Simulation summary

* trigonal MgYNi₂Si₂ (magnesium yttrium nickel silicide) (P-3m1, #164): r2SCAN density 5.092 g/cc, average nearest-neighbor distance ⟨d_NN⟩ 2.500 Å, unit-cell edge length a 4.042 Å, unit-cell parameter c 6.612 Å, average of the 3 shortest interatomic distances from the Ni site 2.347 Å
* orthorhombic BSe (Fmm2, #42): r2SCAN+rVV10 frequency of the lowest Γ-point optical mode (negative values denote imaginary frequencies) 122.6 cm^-1
* Ru4PdSi5 (P4/mmm): r2SCAN+SOC volume per atom 12.7 A^3/atom
* foordite (SnNb₂O₆): CHGNet 0.3.0 (machine-learned potential) volume per atom 13.7 A^3/atom; vs experiment: volume = 12.87 Å³/atom (diffraction)